Calculated properties

formula & space group & system & functional & remark & result & measured \\
\hline
Cs2PtF4Cl2 & I4/mmm & under uniaxial strain of -2% in the [001] direction & MN12-SX & - & calculated direct band gap 3.782 eV & - \\
ordered Sn0.1Si0.9 & R3m & in the GeSi9 lattice & HSE06 & doubtful & calculated direct band gap 1.102 eV & - \\
ZnGaNO & Pmc21 & in the ZnAlNO lattice & PBEsol & - & calculated direct band gap 1.390 eV & - \\
silicon tetrafluoride & I-43m & 6 GPa & LDA & - & calculated direct band gap 8.608 eV & - \\
Cs2HgSe & Fm-3m & - & mBEEF & - & calculated direct band gap 2.245 eV & - \\
beta-cristobalite silica & I-42d & +1.6% (001) biaxial strain & r²SCANh & - & calculated direct band gap 7.331 eV; strain-induced change in total energy 0.365 meV atom⁻¹; mean biaxial stress (tension positive) 0.604 GPa & unstrained SiO2 (P42/mnm): optical gap = 8.75 eV (single crystal, 290 K, optical absorption threshold) \\
MgHgO2 & R-3m & - & HSE06 & - & calculated direct band gap 3.641 eV & - \\
Ba4ClF7 & Pm & - & DD-PBE0 & - & calculated direct band gap 9.746 eV & - \\